Computed values

| compound | space group | theory | result | measured |
|---|---|---|---|---|
| RbPbIO6 | P6_322, no. 182 | r²SCAN | clamped-ion dielectric permittivity ε(∞) 3.20; ionic contribution to the dielectric constant 4.79; n 1.79; refractive index anisotropy (Δn) 0.353; reflectivity below the band gap 0.080; high-frequency polarizability α∞ 16.4 Å³ per formula unit | - |
| osmium chloride OsCl4 | Cmmm, no. 65 | r2SCAN+rVV10 and HSE06 | clamped-ion dielectric permittivity ε(∞) 4.37; ionic contribution to the dielectric constant 1.17; n 2.09; refractive index anisotropy (Δn) 0.458; reflectivity below the band gap 0.124; high-frequency polarizability α∞ 14.7 Å³ per formula unit | - |
| silver magnesium indium selenide AgMgInSe3 | Cm, no. 8 | HSE06 | clamped-ion dielectric permittivity ε(∞) 5.89; n 2.43; refractive index anisotropy (Δn) 0.027; reflectivity below the band gap 0.173; high-frequency polarizability α∞ 24.0 Å³ per formula unit | - |
| KTe3O6F | R-3 | HSE06 | clamped-ion dielectric permittivity ε(∞) 3.67; n 1.92; refractive index anisotropy (Δn) 0.304; reflectivity below the band gap 0.099; high-frequency polarizability α∞ 20.5 Å³ per formula unit | - |
| hexagonal RbZnF3 | P63/mmc | HSE06 | clamped-ion dielectric permittivity ε(∞) 2.24; n 1.50; refractive index anisotropy (Δn) 0.005; reflectivity below the band gap 0.040; high-frequency polarizability α∞ 5.04 Å³ per formula unit | RbZnF3 (Pm-3m): refractive index = 1.508 (powder, at 589 nm, grain immersion) |
| barium silver telluride Ba3Ag2Te4 | C2/m, no. 12 | r2SCAN and r2SCAN+rVV10 | clamped-ion dielectric permittivity ε(∞) 7.05; ionic contribution to the dielectric constant 7.13; n 2.65; refractive index anisotropy (Δn) 0.058; reflectivity below the band gap 0.205; high-frequency polarizability α∞ 49.5 Å³ per formula unit | - |
| beta-K2SO4-type Cs2ZnCl4 | - | r2SCAN and r2SCAN+rVV10 | clamped-ion dielectric permittivity ε(∞) 2.64; ionic contribution to the dielectric constant 4.12; n 1.62; refractive index anisotropy (Δn) 0.014; reflectivity below the band gap 0.057; high-frequency polarizability α∞ 18.9 Å³ per formula unit | refractive index = 1.589 (at 589 nm, least principal value) |
| strontium calcium molybdenum oxide Sr2CaMoO6 | Fm-3m, no. 225 | HSE06 | clamped-ion dielectric permittivity ε(∞) 4.05; n 2.01; refractive index anisotropy (Δn) 0.000; reflectivity below the band gap 0.113; high-frequency polarizability α∞ 16.9 Å³ per formula unit | - |
| Na4B2O5 | C2/c, no. 15 | r²SCAN | clamped-ion dielectric permittivity ε(∞) 2.35; ionic contribution to the dielectric constant 3.75; n 1.53; refractive index anisotropy (Δn) 0.053; reflectivity below the band gap 0.044; high-frequency polarizability α∞ 9.12 Å³ per formula unit | - |
| calcium indium ruthenium oxide Ca2InRuO6 | P2_1/c, no. 14 | r2SCAN and HSE06 | clamped-ion dielectric permittivity ε(∞) 5.11; ionic contribution to the dielectric constant 15.1; n 2.26; refractive index anisotropy (Δn) 0.050; reflectivity below the band gap 0.149; high-frequency polarizability α∞ 16.7 Å³ per formula unit | - |
| silver palladium gold fluoride AgPd2AuF8 | P-1, no. 2 | HSE06 | clamped-ion dielectric permittivity ε(∞) 4.59; n 2.14; refractive index anisotropy (Δn) 0.707; reflectivity below the band gap 0.132; high-frequency polarizability α∞ 21.5 Å³ per formula unit | - |
| hafnium vanadium oxide HfVO4 | C2/m, no. 12 | r2SCAN+U and HSE06 | clamped-ion dielectric permittivity ε(∞) 4.18; ionic contribution to the dielectric constant 9.91; n 2.04; refractive index anisotropy (Δn) 0.100; reflectivity below the band gap 0.118; high-frequency polarizability α∞ 9.57 Å³ per formula unit | - |
| AgPtAuO4 | Imma | HSE06 | clamped-ion dielectric permittivity ε(∞) 7.62; n 2.76; refractive index anisotropy (Δn) 0.296; reflectivity below the band gap 0.219; high-frequency polarizability α∞ 15.7 Å³ per formula unit | - |
| Ca2Ti2O5Se2 | C2/m, no. 12 | r²SCAN | clamped-ion dielectric permittivity ε(∞) 5.42; ionic contribution to the dielectric constant 42.6; n 2.33; refractive index anisotropy (Δn) 0.139; reflectivity below the band gap 0.159; high-frequency polarizability α∞ 25.2 Å³ per formula unit | - |
| gadolinium tungsten oxide Gd2W4O15 | P2_1/c, no. 14 | r2SCAN and HSE06 | clamped-ion dielectric permittivity ε(∞) 3.17; ionic contribution to the dielectric constant 4.95; n 1.78; refractive index anisotropy (Δn) 0.049; reflectivity below the band gap 0.079; high-frequency polarizability α∞ 34.4 Å³ per formula unit | - |
| LiMoP2O7 | P2_1, no. 4 | HSE06 | clamped-ion dielectric permittivity ε(∞) 2.77; n 1.66; refractive index anisotropy (Δn) 0.047; reflectivity below the band gap 0.062; high-frequency polarizability α∞ 12.3 Å³ per formula unit | - |
| barium dysprosium zinc oxide Ba5Dy8Zn4O21 | I4/m, no. 87 | r²SCAN | clamped-ion dielectric permittivity ε(∞) 4.20; ionic contribution to the dielectric constant 14.4; n 2.05; refractive index anisotropy (Δn) 0.005; reflectivity below the band gap 0.118; high-frequency polarizability α∞ 66.3 Å³ per formula unit | - |
| AgFe(SeO3)2 | Pna21 | HSE06 | clamped-ion dielectric permittivity ε(∞) 3.97; n 1.99; refractive index anisotropy (Δn) 0.111; reflectivity below the band gap 0.110; high-frequency polarizability α∞ 16.8 Å³ per formula unit | - |
| SrHfV2O8 | C2/m | HSE06 | clamped-ion dielectric permittivity ε(∞) 3.41; n 1.85; refractive index anisotropy (Δn) 0.076; reflectivity below the band gap 0.089; high-frequency polarizability α∞ 19.6 Å³ per formula unit | - |
| magnesium mercury selenide MgHgSe2 | I-42d, no. 122 | HSE06 | clamped-ion dielectric permittivity ε(∞) 6.12; n 2.47; refractive index anisotropy (Δn) 0.018; reflectivity below the band gap 0.180; high-frequency polarizability α∞ 16.5 Å³ per formula unit | - |
| Na3NiH5 | Cmcm | HSE06 | clamped-ion dielectric permittivity ε(∞) 4.07; n 2.02; refractive index anisotropy (Δn) 0.153; reflectivity below the band gap 0.114; high-frequency polarizability α∞ 11.6 Å³ per formula unit | - |
| strontium vanadium oxide Sr2V2O7 | P-1, no. 2 | r²SCAN | clamped-ion dielectric permittivity ε(∞) 3.64; ionic contribution to the dielectric constant 9.89; n 1.91; refractive index anisotropy (Δn) 0.164; reflectivity below the band gap 0.098; high-frequency polarizability α∞ 17.6 Å³ per formula unit | - |
| SrSeO3 | P21/m | HSE06 | clamped-ion dielectric permittivity ε(∞) 3.12; n 1.77; refractive index anisotropy (Δn) 0.117; reflectivity below the band gap 0.077; high-frequency polarizability α∞ 7.57 Å³ per formula unit | - |
| Ca2LaSbO6 | P21/c | r²SCAN | clamped-ion dielectric permittivity ε(∞) 3.80; ionic contribution to the dielectric constant 28.1; n 1.95; refractive index anisotropy (Δn) 0.047; reflectivity below the band gap 0.103; high-frequency polarizability α∞ 16.1 Å³ per formula unit | - |
| Y2MnO2Se2 | P-4m2 | HSE06 | clamped-ion dielectric permittivity ε(∞) 5.56; n 2.36; refractive index anisotropy (Δn) 0.124; reflectivity below the band gap 0.164; high-frequency polarizability α∞ 19.2 Å³ per formula unit | - |
| neodymium uranium sulfide Nd2US5 | Pnma, no. 62 | r2SCAN+U and PBEsol+U | clamped-ion dielectric permittivity ε(∞) 8.95; ionic contribution to the dielectric constant 11.3; n 2.99; refractive index anisotropy (Δn) 0.077; reflectivity below the band gap 0.249; high-frequency polarizability α∞ 31.9 Å³ per formula unit | - |
| La2Mo2O7 | I41/a | HSE06 | clamped-ion dielectric permittivity ε(∞) 6.08; n 2.47; refractive index anisotropy (Δn) 0.016; reflectivity below the band gap 0.179; high-frequency polarizability α∞ 22.5 Å³ per formula unit | - |
| half-Heusler YNiBi | F-43m, no. 216 | HSE06 | clamped-ion dielectric permittivity ε(∞) 17.5; n 4.19; refractive index anisotropy (Δn) 0.000; reflectivity below the band gap 0.377; high-frequency polarizability α∞ 13.6 Å³ per formula unit | - |
| Be3Mn4Si3O12S | P-43n | r2SCAN+U and HSE06 | clamped-ion dielectric permittivity ε(∞) 2.97; ionic contribution to the dielectric constant 3.64; n 1.72; refractive index anisotropy (Δn) 0.000; reflectivity below the band gap 0.071; high-frequency polarizability α∞ 27.0 Å³ per formula unit | refractive index = 1.739 (helvite, at 589 nm) |
| lanthanum zirconium oxide La4Zr3O12 | P1, no. 1 | r²SCAN | clamped-ion dielectric permittivity ε(∞) 4.44; ionic contribution to the dielectric constant 21.2; n 2.11; refractive index anisotropy (Δn) 0.045; reflectivity below the band gap 0.127; high-frequency polarizability α∞ 35.6 Å³ per formula unit | - |
| LuAlO3 perovskite | - | HSE06 | clamped-ion dielectric permittivity ε(∞) 3.69; n 1.92; refractive index anisotropy (Δn) 0.029; reflectivity below the band gap 0.099; high-frequency polarizability α∞ 5.60 Å³ per formula unit | refractive index = 1.94 (298 K, Ce-activated) |
| AgPN2 | I-42d | HSE06 | clamped-ion dielectric permittivity ε(∞) 5.21; n 2.28; refractive index anisotropy (Δn) 0.048; reflectivity below the band gap 0.153; high-frequency polarizability α∞ 6.15 Å³ per formula unit | - |